Computed values

CaFePH [P4/nmm] / r²SCAN / density: 3.61 g/cm3 / decomposition energy ΔEd (compound minus competing phases): -26 meV/atom / E_coh: 3.91 eV/atom / DOS(EF): 0.05 per eV per atom
SbONCl8 [C2] / r²SCAN+D4 / volume per atom: 26.6 Å3/atom; vs experiment: SbONCl8 (P21/c): volume 27.21 Å³/atom (diffraction)
Li2NiN [P6/mmm] / PBE / density: 3.27 g/cm3 / E_coh: 3.66 eV/atom / DOS(EF): 0.34 per eV per atom
GeMo2Si3N8 [P3m1] / r²SCAN / ΔEf: -0.90 eV/atom